{"compound": "stibnite Sb2S3", "space_group": "Pnma", "expt.": "bulk modulus = 27.2 GPa (300 K, synchrotron powder XRD)", "method": "HSE06+D3, Reuss's bound, as under hydrostatic pressure", "bulk modulus B0 [GPa]": 34}
{"compound": "dolomite CaMg(CO3)2", "space_group": "R-3", "expt.": "bulk modulus = 94.9 GPa (dolomite, ordered, single crystal, ultrasonic)", "method": "r²SCAN0", "bulk modulus B0 [GPa]": 103}
{"compound": "orthorhombic NiSi", "space_group": "Pnma", "expt.": "bulk modulus = 165 GPa (powder, 300 K, synchrotron X-ray diffraction in a diamond anvil cell)", "method": "hybrid DFT (HSE06)", "bulk modulus B0 [GPa]": 185}
{"compound": "NaClO3", "space_group": "P213", "expt.": "bulk modulus = 26 GPa (single crystal, 298 K, from single-crystal elastic constants)", "method": "AM05", "bulk modulus B0 [GPa]": 21}
{"compound": "chalcopyrite CuGaTe2", "space_group": "I-42d", "expt.": "bulk modulus = 44 GPa (chalcopyrite)", "method": "optB86b-vdW", "bulk modulus B0 [GPa]": 51}
{"compound": "AlN", "expt.": "bulk modulus = 209.5 GPa (wurtzite, derived from measured elastic constants)", "method": "DFT (PBEsol)", "bulk modulus B0 [GPa]": 201}
{"compound": "ZnTe", "expt.": "bulk modulus = 51 GPa", "method": "DFT (LDA)", "bulk modulus B0 [GPa]": 55}
{"compound": "CsSCN", "space_group": "Pnma", "expt.": "bulk modulus = 13.2 GPa (adiabatic)", "method": "rVV10", "bulk modulus B0 [GPa]": 18}